| Crystal | Symmetry | experiment | Functional | Remark | Heat of formation [eV/atom] |
|---|---|---|---|---|---|
| NbCu | P4/mmm | - | RPA@r2SCAN | - | 0.11 |
| trigonal PtHfS$_{2}$Se$_{2}$ | P3m1 | - | r2SCAN+D3(BJ) | - | -1.09 |
| rhombohedral Pb$_{2}$SbI | R-3m | - | PET-OMAD-S (machine-learned potential) | - | -0.29 |
| rhombohedral Sn$_{2}$Pb$_{3}$S$_{3}$Se$_{2}$ | R3m | - | hybrid DFT (HSE06) | - | -0.49 |
| MgAg4Zn2Ga | P4/mmm | - | optPBE-vdW | - | -0.07 |
| Mg2CoCu3 | R-3m | - | r2SCAN-L | - | 0.00 |
| cubic VCo | Pm-3m | - | vdW-DF2 | - | -0.11 |
| dehydroxylated pyrophyllite (Al$_{2}$Si$_{4}$O$_{11}$) | - | - | SevenNet-0+D3(BJ) (machine-learned potential) | - | -2.90 |
| monoclinic K$_{2}$RbCsBr$_{4}$ | P2/m | - | DFT (r2SCAN) | - | -2.08 |
| rhombohedral AlSc$_{2}$Ga$_{2}$N$_{5}$ | R3m | - | DFT (r2SCAN) | - | -1.18 |
| α-KHF$_{2}$ | - | formation enthalpy -927.8 kJ/mol (298.15 K, evaluated thermochemical table) | DFT (LDA) | - | -2.52 |
| Mo2STe3 | P-3m1 | - | r2SCAN+rVV10 | - | -0.44 |
| Mg3S2Se | Cc | - | DFT (PBEsol) | - | -1.35 |
| ScAlO3 | P21/m | - | RPA@r2SCAN | - | -3.60 |
| cubic GaIrNbLi | F-43m | - | BEEF-vdW | - | -0.56 |
| Mn6Bi3SeS2 | C2/m | - | DFT (PBEsol) | - | -0.01 |
| orthorhombic Mo$_{2}$Nb | Cmcm | - | r2SCAN+rVV10 | doubtful: it includes the strain energy of another functional's geometry | -0.12 |
| hexagonal V$_{2}$WC$_{2}$Si | P6$_{3}$/mmc | - | DFT (r2SCAN) | - | -0.33 |
| orthorhombic Ni$_{4}$CoMn | Pmm2 | - | DFT (LDA) | doubtful | 0.02 |
| tetragonal SnAlAgTe$_{4}$ | I-4 | - | DFT (PBEsol) | - | -0.21 |
| tetragonal MoV$_{3}$ | P4/mmm | - | hybrid DFT (HSE06) | - | -0.06 |
| monoclinic In$_{5}$N$_{2}$PSbAs | Cm | - | hybrid DFT (HSE06) | - | 0.04 |
| trigonal TiSi$_{4}$C$_{5}$ | P3m1 | - | DFT (PBEsol) | - | -0.19 |
| monoclinic Sn$_{2}$Cd$_{3}$ZnSr$_{2}$Si$_{2}$ | C2 | - | hybrid DFT (HSE06) | - | -0.26 |
| RbZnP | P4/nmm | - | DFT (r2SCAN) | - | -0.49 |
| Ti4Ru3Cu | Pmmm | - | r2SCAN+D3(BJ)-ATM+SOC | - | -0.63 |
| orthorhombic Ti$_{3}$ZrN$_{4}$O$_{2}$ | Amm2 | - | r2SCAN+D3(BJ)-ATM | - | -2.20 |
| TiNiPtAl | F-43m | - | DFT (r2SCAN) | - | -0.85 |
| rhombohedral Sn$_{3}$S | R-3c | - | hybrid DFT (HSE06) | - | 0.12 |
| Al2Ag2STeSe2 | C2, #5 | - | DFT (r2SCAN) | - | -0.70 |
| orthorhombic AlTa$_{2}$ | Cmcm | AlTa2 (P42/mnm): formation enthalpy -34.2 kJ/mol (298 K, Knudsen effusion mass spectrometry) | PET-OMat-S (machine-learned potential) | doubtful: it relaxed to a cell whose proportions differ from the given one's by over 8% | -0.14 |
| hexagonal Pt$_{2}$Te | P6$_{3}$/mmc | - | r2SCAN+rVV10 | - | -0.18 |